DFT results

Formula	Space group	expt.	Theory	Remark	Result
manganochromite (manganese(II) chromite)	-	band gap 2.5 eV (single crystal, 10 K, optical conductivity onset from reflectivity)	r²SCAN+U	-	calculated E_g 2.84 eV
Cu3Ga3Te4Se2	C2	-	HSE06	-	calculated E_g 1.31 eV
Th2PaP4	I-42d	-	r²SCAN	-	highest magnetic moment on any atom 0.53 μB; spontaneous magnetization 0.06 T; magnitude of the spin polarisation P at the Fermi energy 71 %; min(E_non-FM) − E_FM 16.8 meV per magnetic atom
Ni2CuAl	P-3m1	-	r²SCAN	the magnetic order is undecided	net magnetization 0.08 Bohr magnetons per atom